Formula, Symmetry, Functional, Remark, Computed band gap Eg [eV], experiment
TbAs3Se6, P2_1/m, r²SCAN+rVV10, 4f levels left out, 0.57, -
InAl2P3, Cc, DD-r²SCANH with spin-orbit coupling, -, 2.52, -
AcVO3, Imma, r²SCAN+U, -, 1.10, -
AuAsO4, C2/c, r²SCAN, -, 2.37, -
Er2TeS2, Immm, HSE, 4f levels left out, 2.47, -
HfGe2F8, C2/m, HSE, -, 6.09, -
CuScS2, Pnma, DD-r²SCANH with spin-orbit coupling, -, 2.13, "CuScS2 (P3m1): band gap 2.05 eV (powder, diffuse reflection spectroscopy)"
BeCdGe2As4, I-4, HSE, -, 1.01, -